tetragonal Mg2HfZrO6 [P4/mmm] by HSE06 → theoretical bandgap 1.97 eV
NiCuSe2S2 [P2/m], +6.75% shear strain between [010] and [100] by r²SCAN → theoretical bandgap 0.00 eV
GeS (germanium(II) sulfide), two-dimensional (2D) nanosheet by HSE06 → theoretical bandgap 1.85 eV
orthorhombic TiGeSi2O8 [Imm2], on the lattice of SnGeSi2O8 by WC → theoretical bandgap 1.57 eV
tetragonal Cd4NSbBr2 [I-4m2] by PBE+D3 → theoretical bandgap 0.00 eV
hexagonal SnC (tin monocarbide) [P6_3mc] by HSE06@PBE → theoretical bandgap 1.69 eV
orthorhombic SnGeTiSiO8 [Imm2], on the lattice of SnGeHfSiO8 by HSE06 → theoretical bandgap 3.40 eV
Ti4VCN4 [R3m], -0.5% uniaxial strain along [0001] by PBE → theoretical bandgap 0.00 eV
MnB2 [P6/mmm], on the lattice of TiB2 by PBEsol → theoretical bandgap 0.00 eV; vs measured: unstrained MnB2 (P6/mmm): band gap 0 eV (a metal, no gap)
alpha-caesium tin iodide [Pm-3m], +1% uniaxial strain along [001] by HSE06 → theoretical bandgap 0.83 eV
AlScO3 [C2/m] by HSE06 → theoretical bandgap 6.18 eV
cubic Ba2BiTaO6 [Fm-3m] by PBE → theoretical bandgap 2.63 eV; vs measured: Ba2BiTaO6 (R-3): band gap 3.2 eV (film, 40 nm, optical absorption)
HfSiO4 [F-43m], at 1.5 GPa by B3LYP → theoretical bandgap 6.62 eV; vs measured: HfSiO4 (amorphous) at ambient pressure: band gap 6.0 eV
Cs2PdCl4 [P4/mmm], on the lattice of Tl2PdCl4 by HSE06 → theoretical bandgap 3.06 eV
MoPt2-type VNi2, +2% uniaxial strain along [100] by LDA → theoretical bandgap 0.00 eV
ScBiO2Te [I4mm], on the lattice of ScBiO2Se by PBE → theoretical bandgap 0.87 eV
orthorhombic Ag3PS4 (silver orthothiophosphate) [Pmn2_1] by PBE0 → theoretical bandgap 3.01 eV; vs measured: band gap 2.43 eV (powder, diffuse reflectance)
HfSnO4 [P-4m2] by HSE06 → theoretical bandgap 3.20 eV
monoclinic Cd4Sb6ICl [C2] by r²SCAN → theoretical bandgap 1.10 eV
orthorhombic LaAlPAs [Pmm2] by PW91 → theoretical bandgap 0.34 eV
GaAlAsBi [Pmm2], -1% uniaxial strain along [001] by r²SCAN → theoretical bandgap 0.00 eV
hexagonal Co2AgPd [P-6m2], +1.6% uniaxial strain along [1-100], other dimensions held by PBE → theoretical bandgap 0.00 eV
orthorhombic MnCoPtNi5 [Immm] by LDA (VWN) → theoretical bandgap 0.00 eV
wurtzite ZnTe [P63mc] by HSE06@PBE → theoretical bandgap 2.24 eV; vs measured: ZnTe (P63mc): band gap 2.3 eV (nanostructure, micro-photoluminescence of single nanowires at room temperature)
HfTiO4 [P21212], -1% biaxial strain in the (001) plane by PBE → theoretical bandgap 2.66 eV; vs measured: HfTiO4 (orthorhombic, Pbcn): optical gap 3.42 eV (film, annealed, indirect allowed transition, XPS Hf:Ti 0.38:0.62, optical absorption)
monoclinic PbTeO3 (lead(II) tellurite) [P2_1/m], +1% uniaxial strain along [010] by PBEsol → theoretical bandgap 2.10 eV
Cd6SSe5 [Cm] by rSCAN → theoretical bandgap 1.02 eV
orthorhombic Ga2AlB3N6 [Amm2] by HSE06@PBE → theoretical bandgap 3.51 eV
orthorhombic ordered RuGe0.5Si0.5 [Pmn2_1], +1% biaxial strain in the (001) plane by LDA → theoretical bandgap 0.00 eV; vs measured: unstrained RuGe0.5Si0.5 (alloy, P213): band gap 0.2 eV (electrical transport)
GeSiO4 [F-43m] by PBEsol → theoretical bandgap 4.26 eV
InGaAl8Sb10 [Cm] by PBEsol → theoretical bandgap 0.71 eV
trigonal TlAuSnF6 [P3m1] by GW (G₀W₀@PBEsol) → theoretical bandgap 3.80 eV